DFT results

crystal; symmetry; theory; remark; result; experiment
F₆InNi; P2/c, monoclinic; r2SCAN+U; -; formation energy -2.29 eV atom⁻¹; -
C₂Mo₂Ni; I4/mmm, tetragonal; DFT (r2SCAN); -; magnetization M 0.00 μ_B/atom; -
FeO₃Ti; Cc, monoclinic; r2SCAN+U; -; "maximum altermagnetic splitting ΔE_max 0.07 eV; average altermagnetic (AM) splitting of opposite-spin bands 0.019 eV; energy of the lowest non-altermagnetic order relative to the lowest altermagnetic order 2.0 meV per magnetic atom"; -
K2OsI6; P21/c; r2SCAN+rVV10; -; "ρ 5.10 g/cm^3; energy above the lowest-energy combination of other phases 66 meV per atom; cohesive energy 2.83 eV atom⁻¹"; -
Co₃Fe; P4/mmm, tetragonal; DFT (r2SCAN); -; "elastic shear modulus 108 GPa; modulus of elasticity in tension 275 GPa"; -
NO2; Cm; r2SCAN+D4; -; V/N 12.8 Å³ per atom; NO2 (P21/c): volume = 13.54 Å³/atom (228 K, diffraction)
S₃SbTb; Cmc2₁, orthorhombic; DFT (r2SCAN); 4f moments left out; magnetization M 0.00 μ_B/atom; -
AuCl₂Cs; R3̄m, rhombohedral; hybrid DFT (HSE06); -; computed min. direct gap 4.33 eV; -
K₂O₆TcU; P4/mbm, tetragonal; DFT (r2SCAN); -; "ρ 6.28 g/cm^3; energy above the lowest-energy combination of other phases 62 meV per atom; cohesive energy 5.51 eV atom⁻¹; DOS at the Fermi level 0.37 per eV per atom"; -
BaCd₂Sb₂; P3̄m1, trigonal; HSEsol; -; "computed min. direct gap 0.54 eV; ρ 6.40 g/cm^3; energy above the lowest-energy combination of other phases -64 meV per atom"; -
NSr₂Tl; P6₃/mmc, hexagonal; derived from the RPA on formation and cohesion (on PBEsol's orbitals); -; E_form(RPA) normalised by the number of N atoms -1.95 eV; -
NaCoGeO4; P2/m; DFT (r2SCAN); -; magnetization M 0.00 μ_B/atom; -
SrGaOsO5; C2/c; DFT (r2SCAN); -; magnetization M 0.00 μ_B/atom; -
La2AlRhS6; P21/c; DFT-PBE; -; "ρ 4.85 g/cm^3; energy above the lowest-energy combination of other phases 96 meV per atom; cohesive energy 5.03 eV atom⁻¹"; -
BaSrNb2O6; Fm-3m; PBEsol with the coupling to phonons; -; Sommerfeld coefficient 6.73 mJ/(mol K²); -
LuSeBr; Pmmn; DFT (r2SCAN); -; r2SCAN electronic dielectric constant 4.85; -